- NaSi [C2/c]: r2SCAN shear modulus 11.2 GPa, Young's modulus 28.3 GPa, Poisson ratio 0.27, density 1.79 g/cm³, hydrostatic bulk modulus 17.8 GPa, universal anisotropy index 2.1 [experimental value: bulk modulus = 24 GPa (powder, Murnaghan equation of state)]
- C$_{12}$H$_{12}$F$_{6}$N$_{4}$Si [P$\bar{1}$]: r2SCAN+rVV10 shear modulus 9.1 GPa, Young's modulus 24.7 GPa, Poisson ratio 0.36, density 1.89 g/cm³, hydrostatic bulk modulus 23.2 GPa, universal anisotropy index 13